crystal	space group	case	experiment	method	result
WMoRu6	P-6m2	-2% biaxial strain in the (0001) plane	-	DFT (PBEsol)	unit cell dimension a 5.332 Å; c 4.372 Å; D_calc 13.67 g/cm^3; avg. NN distance r_NN 2.659 Å; minimum first-shell distance around Ru 2.652 Å; d_max from Ru to its first coordination shell 2.680 Å
FeB-type manganese monoboride	Pnma	+1% strain applied along the [100] axis	MnB (Pnma): a = 5.56, b = 2.977, c = 4.145 Å (diffraction, on the paper's own axes); unstrained MnB (FeB type, Pnma): density = 6.45 g/cm³ (directly measured, not X-ray, direct density measurement)	DFT (PBE)	unit cell dimension a 5.496 Å; unit-cell parameter b 2.972 Å; c 4.102 Å; D_calc 6.517 g/cm^3; avg. NN distance r_NN 1.983 Å; minimum first-shell distance around Mn 2.166 Å